Computed values

DFT-PBEsol run on YBi3O4Se2 in Amm2, +1% biaxial strain in the (001) plane, other dimensions held finished: calculated electronic band gap = 1.34 eV
r2SCAN-L run on ScSb3Se4TeS in Pm finished: calculated electronic band gap = 0.50 eV
r2SCAN+rVV10 run on Cd2Mg3S2Te3 in R3m finished: calculated electronic band gap = 1.06 eV
DFT-r2SCAN run on YScCu₂O₂Te₂ in P4mm, using the YScCu₂O₂Se₂ cell parameters finished: calculated electronic band gap = 1.04 eV
DFT-PBEsol run on InAl2P3 in I-4m2 finished: calculated electronic band gap = 1.45 eV
DFT-HSE06 run on Al5NAs4 in Imm2 finished: calculated electronic band gap = 0.55 eV
DFT-HSE06 run on Mg2Ge2P3N in C2 finished: calculated electronic band gap = 1.78 eV
DFT-PBEsol run on CsNa₂P in Pmmn finished: calculated electronic band gap = 0.33 eV
vdW-DF-cx run on Ca₆SeTe₃S₂ in C2 finished: calculated electronic band gap = 1.45 eV
DFT-HSE06 run on In₂Ga₂As₃Sb in Amm2 finished: calculated electronic band gap = 0.00 eV
revM11 run on ZrS₃ in P2₁/m, +2% uniaxial deformation along [100] finished: calculated electronic band gap = 6.94 eV; vs experiment: unstrained ZrS3 (ZrSe3 type, P21/m): optical gap = 2.08 eV (single crystal, indirect exciton gap, E perpendicular to b, optical absorption)
DFT (LDA) run on CdTe in Cmc2₁ finished: calculated electronic band gap = 0.68 eV; vs experiment: CdTe (cubic, F-43m): band gap = 1.45 eV
DFT-HSE06 run on SiO2 in C2221, +3% uniaxial strain along [001] finished: calculated electronic band gap = 7.38 eV; vs experiment: unstrained SiO2 (phase not stated): band gap = 9.0 eV (indirect)
DFT-HSE06 run on LaInSe₂ in P2₁/m finished: calculated electronic band gap = 1.57 eV
DFT-HSE06 run on Ba3SrO3 in R3m finished: calculated electronic band gap = 0.58 eV
TASK run on vacancy-ordered double perovskite Cs2PbCl6 in Fm-3m finished: calculated electronic band gap = 2.13 eV
LAK run on Ba₂ScHfO₆ in Fm-3m finished: calculated electronic band gap = 0.00 eV
WC run on Al₄NP₂As in Pmm2 finished: calculated electronic band gap = 0.78 eV
PBEsol+D3(BJ) run on NaLi2Se3S6 in Imm2 finished: calculated electronic band gap = 0.00 eV
DD-r2SCANH run on NaAg2ScCl6 in R-3, +2% uniaxial strain along [1-100], other dimensions held (remark: doubtful: differences from other cells or methods may come from unequal k-meshes, smearings or other settings) finished: calculated electronic band gap = 6.03 eV
r2SCAN+D4 run on Ga₄SiO₈ in C2/m, +3% equibiaxial strain in (001) finished: calculated electronic band gap = 2.96 eV
DFT-HSE06 run on Sc₄GeSe₂P in P2/m finished: calculated electronic band gap = 0.00 eV
TASK run on MgAl2TiO6 in R3, -3.6% uniaxial strain along [0001], other dimensions held finished: calculated electronic band gap = 4.34 eV
DFT-HSE06 run on CsKIn₂Pb₂ in P4mm, shear strain of +3.38% between the [100] and [001] directions finished: calculated electronic band gap = 0.00 eV
DFT-HSE06 run on Ga₃P₂Sb in P3m1 finished: calculated electronic band gap = 0.52 eV; vs experiment: Ga3P2Sb (alloy, F-43m): band gap = 1.65 eV (film)
evGW0@r2SCAN run on Au2ZnSiTe4 in I-4 finished: calculated electronic band gap = 0.50 eV
HSE12 run on RuCuP in F-43m, using the RuPdP cell parameters finished: calculated electronic band gap = 0.00 eV
DFT-HSE06 run on ZrGeO₄ in Cmmm, +3% equibiaxial strain in (001) finished: calculated electronic band gap = 2.97 eV
HISS run on Ti₄MgC₂P in P-6m2 finished: calculated electronic band gap = 0.00 eV
rev-vdW-DF2 run on HfNbSi₂As₂ in P4mm finished: calculated electronic band gap = 0.00 eV
DFT-HSE06 run on W₂SnSeS₄Te in Cm finished: calculated electronic band gap = 0.76 eV
DFT-HSE06 run on MgHf3C in Pm-3m, on the lattice of MgTi3C finished: calculated electronic band gap = 0.00 eV